First-principles data

Formula	Symmetry	System	Functional	Result	expt.
tetragonal WTaO4	P-42_1m, tetragonal	-	DFT (PBEsol)	E_f -2.31 eV atom⁻¹	-
defect chalcopyrite CdGa2Te4	I-4	-	hybrid DFT (HSE06)	calculated smallest valence-to-conduction band gap at the same k-point 1.932 eV	-
cubic Al5CuO8	F-43m, cubic	-	PBEsol+D3(BJ)	atomic volume 9.1 A^3/atom	-
In3Ga5Se5S3	P3m1	+0.75% biaxial strain in the (0001) plane	DFT (LDA)	elastic strain energy 0.900 meV atom⁻¹; mean in-plane stress (negative in compression) 0.780 GPa	-
orthorhombic TiCdCu2S2Se2	Fmm2, orthorhombic	-	DFT (r2SCAN)	atomic volume 21.6 A^3/atom	-
monoclinic ordered ZnSnS1.5Se0.5	Cm, monoclinic	-	DFT (PBEsol)	ε(0) 14.7	-
BaErB2O6	R-3	-	DFT (PBEsol)	elastic constant C44 25.65 GPa; largest local spin magnetic moment μ_spin 3.070 Bohr magnetons; VRH Poisson's ratio 0.334; polycrystalline longitudinal sound velocity 4.909 km s⁻¹; transverse elastic wave velocity in the polycrystal 2.451 km s⁻¹; Debye temperature from elastic constants 342.8 K	-
hexagonal LiKTe	P-6m2, hexagonal	-	DFT (PBEsol)	atomic volume 30.8 A^3/atom	LiKTe (P4/nmm): volume 30.12 Å³/atom (diffraction)
rhombohedral BiAlZn2O6	R3, rhombohedral	-	DFT (r2SCAN)	lowest zone-centre optic mode frequency (negative when imaginary) 124.1 cm-1; ε∞ (isotropic average) 4.907; zero-frequency electronic refractive index (directional average) 2.215	-
TaCo2B2	I4/mmm	-0.75% biaxial strain in the (110) plane	HSE03	density of electronic states g(E) within roughly 0.2 eV on either side of the Fermi level 0.353 states/eV per atom; elastic strain energy 2.449 meV atom⁻¹; mean in-plane stress (negative in compression) -5.680 GPa	-
zircon-type VLuO4	-	+2.4% uniaxial strain along [001], other dimensions held	hybrid DFT (HSE06)	calculated smallest valence-to-conduction band gap at the same k-point 4.395 eV	unstrained VLuO4 (I41/amd): band gap 3.76 eV (optical absorption)
orthorhombic WNb2TaP4	Pmm2, orthorhombic	-	DFT (r2SCAN)	intrinsic resistivity at 300 K 45.2 uOhm cm	-